First-principles data

formula  space group  case  method  remark  result  expt.
CaBe2N2  P-3m1  -  PET-MAD-S 1.6 (machine-learned potential)  -  bulk modulus 158 GPa  -
CoCuNiSn  F-43m  -  LDA  doubtful: it includes the strain energy of another functional's geometry  ΔH_f 0.06 eV atom⁻¹  -
In3AlN4  Pm  -0.75% biaxial strain in the (100) plane  r2SCAN  -  average volume per atom 14.0 Å³/atom  -
half-Heusler TiPtSn  -  -  CHGNet 0.3.0 (machine-learned potential)  -  average volume per atom 20.0 Å³/atom  volume = 19.48 Å³/atom (diffraction)
SnGe6Pb  P3m1  -  PW91  -  electronic density of states near the Fermi level (within about 0.2 eV) 0.113 states/eV per atom  -
ordered BaZr0.5Ti0.5O3  P4/mmm  +3% [001] uniaxial strain  LDA  doubtful  electron band mass 0.66 m0  -
Ti2PtPdSi2  Pmn21  (100) biaxial strain, ε = +1%  PBE  -  strain energy per atom 2.413 meV per atom; ⟨σ_∥⟩ (tension positive) 2.658 GPa  -
ordered In0.5Al0.5As0.5Sb0.5  R3m  -  PBEsol  -  lowest ω_opt(Γ) (< 0 if imaginary) 43.79 cm-1  -
LiCu3Si2  P-3m1  -  PET-MAD-S 1.6 (machine-learned potential)  -  average volume per atom 14.2 Å³/atom  -
titanium dioxide(B)  C2/m  (010) biaxial strain, ε = -1.2%  PBEsol  -  electron band mass 2.21 m0  unstrained TiO2 (anatase, I41/amd): electron mass = 1 m_e (smallest effective mass, slightly oxygen-deficient)
zirconium germanate (ZrGeO4)  Cmmm  -  PBEsol  -  average volume per atom 11.1 Å³/atom  ZrGeO4 (I41/a): volume = 10.41 Å³/atom (diffraction)
Ti2NbMoS8  C2/m  (100) biaxial strain, ε = +0.5%  PBEsol  -  a 11.42 angstrom; cell parameter along the b axis 6.908 angstrom; unit-cell parameter c 6.661 angstrom; density ρ 4.125 g/cm³; nearest-neighbor distance averaged over all atoms 2.411 angstrom; shortest Nb nearest-neighbour distance 2.442 angstrom  -
HfZr2N3  I4/mmm  (100) biaxial strain, ε = -2%  PBEsol  -  average volume per atom 11.3 Å³/atom  -
trigonal selenium  P3221  (0001) biaxial strain, ε = -1%  PBE+D3  -  strain energy per atom 0.367 meV per atom; ⟨σ_∥⟩ (tension positive) -0.226 GPa  -
Mg2Cd4S3Se3  P3m1  at 4 GPa  r2SCAN  -  a 4.118 angstrom; unit-cell parameter c 20.14 angstrom; density ρ 4.668 g/cm³; nearest-neighbor distance averaged over all atoms 2.492 angstrom; shortest S nearest-neighbour distance 2.392 angstrom; longest S–X distance (X = first-shell neighbor) 2.510 angstrom  -
wurtzite cadmium selenide  P63mc  -  PBE  -  lowest ω_opt(Γ) (< 0 if imaginary) 30.69 cm-1  -